Calculated properties

EAM (force field) gives FeCo2Ni [P4/mmm] (-0.5% biaxial strain in the (100) plane) a volume of 11.2 Å³ per atom.

DFT (PBEsol) gives trigonal ordered Ge0.875Si0.125 [P3m1, No. 156] a volume of 22.5 Å³ per atom.

DFT (PBEsol) predicts that Ti3NiSi4 [Pm] has a volume of 13.7 Å³ per atom.

DFT (LDA) predicts that HfSn2GeO8 [Cmm2] (-3% uniaxial strain along [100]) has a volume of 11.1 Å³ per atom.

DFT (LDA) predicts that rhombohedral hafnium orthosilicate (HfSiO4) [R-3m, No. 166] has a volume of 22.8 Å³ per atom. Measurements on HfSiO4 (I41/amd) find a volume of 10.73 Å³/atom (diffraction).

DFT (PBEsol) gives orthorhombic AgMnO2 [Cmcm, No. 63] a volume of 12.2 Å³ per atom.

DFT (r2SCAN) gives tetragonal SrCu2Sb2 [P4/nmm, No. 129] (-1% (001) biaxial strain) a volume of 22.2 Å³ per atom.

LDA+U predicts that ZnTe [F-43m] has a volume of 26.7 Å³ per atom. Measurements on it find a volume of 28.22 Å³/atom (diffraction).

SevenNet-0 (machine-learned potential) gives cubic titanium monotelluride (TiTe) [Fm-3m, No. 225] (remark: not the ground state) a volume of 21.9 Å³ per atom. When TiTe (P63/mmc) is measured, the volume is 20.34 Å³/atom (diffraction).

DFT (PBE) gives rhombohedral Zn5S2Se2Te [R3m, No. 160] a volume of 23.4 Å³ per atom.

PET-OMat-S (machine-learned potential) predicts that hexagonal PbCdSSe [P6_3mc, No. 186] (-0.75% [0001] uniaxial strain) has a volume of 29.7 Å³ per atom.

MACE-MPA-0 (machine-learned potential) predicts that orthorhombic Ge2ZrNbO6 [Amm2, No. 38] has a volume of 14.5 Å³ per atom.

MACE-MPA-0 (machine-learned potential) predicts that GeTiO3 [P4mm] has a volume of 13.5 Å³ per atom.

SevenNet-l3i5 (machine-learned potential) gives tetragonal NbFeCo3Cu3 [P-4m2, No. 115] a volume of 12.1 Å³ per atom.

vdW-DF2 predicts that orthorhombic AuHgSn8 [C222, No. 21] (+0.8% [100] uniaxial strain) has a volume of 31.8 Å³ per atom.

PBE+U gives cubic BaCo3Ru4O12 [Im-3, No. 204] a volume of 10.9 Å³ per atom.

AM05 gives rhombohedral Sn3Si4Ge7 [R3m, No. 160] (R3m ordered phase, 14% dissimilar pairs) a volume of 24.8 Å³ per atom.

PBE+D3(BJ) predicts that hexagonal SnSSe [P6_3mc, No. 186] (-1.5% (0001) biaxial strain) has a volume of 23.7 Å³ per atom.

DFT (PBEsol) predicts that orthorhombic Pb2TiSnO6 [Pmm2, No. 25] has a volume of 13.2 Å³ per atom.

DFT (PBEsol) gives AgCuSn8 [C222] a volume of 24.6 Å³ per atom.

DFT (PBEsol) gives orthorhombic TiWSn4 [Fdd2, No. 43] (+3% (001) biaxial strain) a volume of 21.6 Å³ per atom.

PET-OMat-S (machine-learned potential) gives orthorhombic MoNbS4 [Cmmm, No. 65] a volume of 19.5 Å³ per atom.

r2SCAN+rVV10 gives trigonal TaWSSe3 [P3m1, No. 156] (+1.5% (0001) biaxial strain) a volume of 21.3 Å³ per atom.

DFT (PBE) predicts that orthorhombic Sm2Ni9Zn3 [C222, No. 21] has a volume of 13.8 Å³ per atom.

rev-vdW-DF2 predicts that monoclinic MnBiTe3 [C2/m, No. 12] has a volume of 29.9 Å³ per atom.

DFT (r2SCAN) gives tetragonal Ba2ZrSnO6 [P4/mmm, No. 123] (at a pressure of 8 GPa) a volume of 13.8 Å³ per atom.

SevenNet-l3i5 (machine-learned potential) predicts that tetragonal Mn3Co2Ni [P4/mmm, No. 123] has a volume of 12.1 Å³ per atom.

PET-MAD-S 1.6 (machine-learned potential) predicts that InGaBi2 [P-4m2] has a volume of 35.2 Å³ per atom.

DFT (PBEsol) gives orthorhombic HfVRe [Imma, No. 74] (+2% [100] uniaxial strain) a volume of 16.4 Å³ per atom.

PBE+D3(BJ) predicts that tetragonal ZnSn5O6 [P4mm, No. 99] has a volume of 17.3 Å³ per atom.

DFT (PBE) gives TiOF2 [P4/mmm] a volume of 14.4 Å³ per atom.

PET-OMat-S (machine-learned potential) predicts that Sn3C2Ge [Imm2] has a volume of 20.1 Å³ per atom.